Pb3ZrHfSnO9 (Pm), +0.5% uniaxial strain along [100]
functional: revPBE
hole conductivity effective mass (directional harmonic mean): 0.800 m_0

InGa3N3Sb (P3m1, #156), (0001)-plane biaxial strain: -2%
functional: LDA
calculated E_gap: 0.00 eV

alpha-Zr (P63/mmc)
functional: r2SCAN
density of states within about 0.2 eV of the Fermi energy: 0.843 states/eV per atom
Fermi velocity averaged over the Fermi surface: 3.790 10⁵ m/s

NaMgF3 (Pnma, #62)
functional: r2SCAN
Debye temperature (elastic): 574.4 K

cubic perovskite PbSnO3
functional: PBEsol
arithmetic mean of the Voigt and Reuss shear moduli: 86.34 GPa
VRH Young's modulus: 220.1 GPa
elastic stiffness c11: 293.6 GPa
elastic stiffness c12: 97.51 GPa
elastic stiffness c44: 79.33 GPa

Ni3TeO6 (R3), -1% biaxial strain in the (0001) plane
functional: r2SCAN
hole conductivity effective mass (directional harmonic mean): 3.800 m_0
largest on-site spin moment: 1.662 μB
E_strain: 2.310 meV atom⁻¹
average in-plane normal stress (+ tensile, − compressive): -3.461 GPa
observed: unstrained Ni3TeO6 (R3): ordered moment = 1.93 μB (for Ni, 1.5 K, neutron powder diffraction)

ordered Hf0.5Ti0.5N (P4/mmm, #123), pressure: 2.5 GPa
functional: PBEsol
V/N: 10.4 Å³ per atom

GeZrO4 (Pc, #7)
functional: PBEsol
remark: without LO-TO splitting
highest optical phonon frequency at Γ: 767 cm^-1
observed: GeZrO4 (I41/a): highest zone-centre phonon = 802 cm⁻¹ (powder, Raman spectroscopy)

CsInO2 (P63/mmc, #194), pressure: 16 GPa
functional: PBE
hole conductivity effective mass (directional harmonic mean): 0.970 m_0

LiTaO3 (Cmcm)
functional: PBE
calculated minimum direct band gap: 3.804 eV
observed: LiTaO3 (R3c): smallest direct gap = 4.9 eV (298 K)

HfZrW2S8 (C2/m, #12)
functional: r2SCAN
density of states within about 0.4 eV of the Fermi energy: 0.460 states/eV per atom

Li8SnO6 (R-3, #148)
functional: HSE06@PBE
calculated minimum direct band gap: 5.822 eV

Y2SSe2 (P-6m2, #187), (0001)-plane biaxial strain: -1%
functional: PBEsol
V/N: 28.4 Å³ per atom

GeSiCSn (Cm, #8), (001)-plane biaxial strain: -1.5%
functional: PET-MAD-S 1.6 (machine-learned potential)
V/N: 17.9 Å³ per atom

Hf3NbFe8 (P3m1, #156), treated as non-magnetic
functional: PBE
V/N: 13.3 Å³ per atom

KMn2F5 (Imma, #74)
functional: r2SCAN
net spin moment: 0.00 μB per atom